Gd2ReO5 (P4/n): theory against experiment

Volume: calculated: r2SCAN 13.13 Å³/atom | measured: 13.13 Å³/atom (diffraction)